compound & symmetry & case & method & remark & result & expt. \\
\hline
RuZrLiP & F-43m & - & vdW-DF-cx & - & ΔHf -0.7 eV per atom & - \\
ScYN2 & Pmmn & - & PET-OMat-S (machine-learned potential) & - & ΔHf -1.8 eV per atom & - \\
Hf2GeN & P63/mmc & using the Ti2GeN cell parameters & r2SCAN & - & calculated energy band gap 0.0 eV & - \\
GaCuNiLa & R3m & +3% uniaxial deformation along [1-100] & HSE03 & - & calculated energy band gap 0.0 eV & - \\
Ir & I4/mmm & - & LDA & - & volume per atom 14 Å³/atom & Ir (Fm-3m): volume = 14.15 Å³/atom (diffraction) \\
AlBN2 & Cm & at p = 1.5 GPa & HSE12 & - & calculated lowest direct bandgap 5.209 eV & - \\
RhY2 & R-3m & using the La2Rh cell parameters & r2SCAN & doubtful: it relaxed to a cell whose proportions differ from the given one's by over 8% & calculated energy band gap 0.0 eV & - \\
ZnCd6Se7 & R3m & - & r2SCAN & - & lowest Γ-point phonon frequency excluding acoustic modes (imaginary reported as negative) 19.08 cm-1 & - \\
SrRa3Te4 & Cmmm & - & PBEsol & doubtful & me* 0.38 m_e & - \\
AgMo & Amm2 & - & PET-OMat-S (machine-learned potential) & - & volume per atom 17 Å³/atom & - \\
PtRh2Zn & I4/mmm & - & AM05 & - & volume per atom 14 Å³/atom & - \\
ZrHfBa2O6 & Fm-3m & - & PBEsol & - & lowest Γ-point phonon frequency excluding acoustic modes (imaginary reported as negative) -26.36 cm-1 & - \\